Computed values

rev-vdW-DF2 run on aluminium selenide (Al2Se3) (P3m1) finished: V/N = 23.3 A^3/atom; vs expt.: Al2Se3 (Cc): volume 24.63 Å³/atom (diffraction)
HSE06+D3 run on ScSCl (P-6m2) finished: V/N = 26.4 A^3/atom
SCAN run on Ni2CuSb (Fm-3m) finished: V/N = 12.9 A^3/atom
PBEsol run on Lu2ZrRh (P4/mmm) finished: V/N = 21.5 A^3/atom
PBEsol run on SrMgTi2N4 (P4mm) finished: V/N = 13.3 A^3/atom
HSE12s run on MgSc2Ta (Cmmm) (remark: doubtful: it relaxed to a cell whose proportions differ from the given one's by over 8%) finished: V/N = 22.3 A^3/atom
vdW-DF3-opt2 run on Sr3Ga4 (Immm) finished: V/N = 28.2 A^3/atom
LDA run on YZn2AlGa (F222) finished: V/N = 17.0 A^3/atom
PBEsol run on Nb4W3Al (Pmmm) finished: V/N = 16.5 A^3/atom
r2SCAN run on LuAlTa2O8 (Cmmm) finished: V/N = 11.5 A^3/atom
HSE06+D3(BJ) run on Au2BrI (P-421m), at 2 GPa finished: V/N = 26.8 A^3/atom
LDA run on ordered Si0.5Sn0.25Ge0.25 (Cc) finished: V/N = 23.3 A^3/atom
rigid-ion Morse (force field) run on zirconium oxide (ZrO2) (C2/m) finished: V/N = 14.8 A^3/atom; vs expt.: ZrO2 (P21/c): volume 11.88 Å³/atom (diffraction)
PET-OMat-S (machine-learned potential) run on TiV (Imma) finished: V/N = 15.3 A^3/atom
WC run on platinum (Pt) finished: V/N = 15.2 A^3/atom; vs expt.: volume 15.08 Å³/atom (diffraction)
AM05 run on RbKO (R-3m) finished: V/N = 23.4 A^3/atom
PBEsol run on VTa4TiC6 (P-3m1) finished: V/N = 10.4 A^3/atom
HSE06 run on W5Mo4 (I4/mmm), P = 10 GPa finished: V/N = 15.2 A^3/atom
LDA run on ScPdNi4 (F-43m) finished: V/N = 12.0 A^3/atom
r2SCAN run on In3GaSbAs3 (Amm2), +2.4% equibiaxial strain in (100) finished: V/N = 29.5 A^3/atom
PBEsol run on Ta3Sn (Pm-3n), [111] axis strained uniaxially by -1.5% finished: V/N = 18.2 A^3/atom; vs expt.: unstrained Ta3Sn (Pm-3n): volume 18.36 Å³/atom (diffraction)
vdW-DF3-opt2 run on Y2CuAgSn (Amm2) finished: V/N = 22.0 A^3/atom
LDA run on ZrNb5 (Cmmm) finished: V/N = 17.6 A^3/atom
r2SCAN run on TaNbV (Imma) finished: V/N = 16.7 A^3/atom
PET-OMAD-S (machine-learned potential) run on Ti6ZnSb2 (P-62m) finished: V/N = 17.5 A^3/atom
PBEsol run on Cd3S2Se (Cmc21) (remark: doubtful) finished: V/N = 25.8 A^3/atom
PBEsol run on Tl2H2I3Br (Fmm2) finished: V/N = 30.6 A^3/atom
PBEsol run on HfZrMoN3 (P-6m2) finished: V/N = 11.0 A^3/atom
r2SCAN run on zinc-blende boron monophosphide (F-43m), -1% equibiaxial strain in (110) finished: V/N = 11.4 A^3/atom; vs expt.: unstrained BP (F-43m): volume 11.68 Å³/atom (diffraction)
HSE06 run on GaVO4 (I-4), at 2 GPa (remark: doubtful: two programs disagree under PBEsol) finished: V/N = 17.3 A^3/atom
r2SCAN-L run on ScAg2Al3 (P6/mmm) finished: V/N = 17.9 A^3/atom
HSE06 run on PdPt3Ag2S6 (C2/m) finished: V/N = 19.0 A^3/atom